hexagonal Y5GaAl2Si7 (yttrium gallium aluminum silicide) in No. 187
functional: r2SCAN
E_f: -0.6 eV/atom

CaLuPd2 in P4/mmm
functional: r2SCAN
E_f: -0.8 eV/atom

orthorhombic In3AsSe3 in No. 36
functional: r²SCAN+rVV10
E_f: -0.6 eV/atom

rhombohedral Rh3Se8 (rhodium selenide) in No. 148
functional: r2SCAN
E_f: -0.5 eV/atom

cubic CuZnAs (copper zinc arsenide) in No. 216
functional: HSE06
E_f: -0.1 eV/atom

monoclinic TlAg3Se2 (thallium silver selenide) in No. 12
functional: r²SCAN+rVV10
E_f: -0.2 eV/atom
experimental value: TlAg3Se2 (phase not stated): formation enthalpy = -116.8 kJ/mol, or -0.2018 eV/atom (298 K, EMF)

orthorhombic HoNiB4 (holmium nickel boride) in No. 55
functional: r2SCAN
E_f: -0.6 eV/atom

cubic MgRhAs (magnesium rhodium arsenide) in No. 216
functional: r2SCAN
E_f: -0.5 eV/atom

hexagonal Mo3Se2S4 in No. 189
functional: r²SCAN+rVV10
E_f: -0.9 eV/atom

BaCuSi in P213
functional: r2SCAN
E_f: -0.4 eV/atom

cubic RbTeO3 in No. 225
functional: HSE06
E_f: -1.1 eV/atom

monoclinic AgBiBr4 (silver bismuth bromide) in No. 13
functional: r²SCAN+rVV10
E_f: -0.7 eV/atom

tetragonal water (H2O) in No. 102
functional: r²SCAN+rVV10
E_f: -1.1 eV/atom
experimental value: H2O (ice I (hexagonal), P63/mmc): formation enthalpy = -292.72 kJ/mol, or -1.0113 eV/atom (273 K)

hexagonal TiNbC2 (titanium niobium carbide) in No. 194
functional: r2SCAN
E_f: -0.8 eV/atom

hexagonal Y2Zn3P4 (yttrium zinc phosphide) in No. 194
functional: r2SCAN
E_f: -1.0 eV/atom

tetragonal Pd2SeI2 in No. 119
functional: r²SCAN+rVV10
E_f: -0.2 eV/atom

KAgMgTe2 in I-4m2
functional: r²SCAN+rVV10
E_f: -0.9 eV/atom

hexagonal Li-Zn compound LiZn2 in No. 194
functional: r²SCAN+rVV10
E_f: -0.1 eV/atom

Sr2Sb2O2Se3 in C2/c
functional: r²SCAN+rVV10
E_f: -1.7 eV/atom

trigonal bismuth sulfoiodide (BiSI) in No. 156
functional: r²SCAN+rVV10
E_f: -0.5 eV/atom
experimental value: BiSI (Pnma): formation enthalpy = -116.3 kJ/mol, or -0.4018 eV/atom (powder, 298 K, decomposition pressure measurements)

NaRa2Pt2 in R-3m
functional: r2SCAN
E_f: -0.4 eV/atom

monoclinic Zn10Cs2P3Br13 in No. 7
functional: r²SCAN+rVV10
E_f: -1.0 eV/atom

rhombohedral LaTiNbO6 (lanthanum titanium niobium oxide) in No. 146
functional: r2SCAN
E_f: -3.3 eV/atom

rhombohedral BeWN2 (beryllium tungsten nitride) in No. 160
functional: r²SCAN+rVV10
E_f: -1.0 eV/atom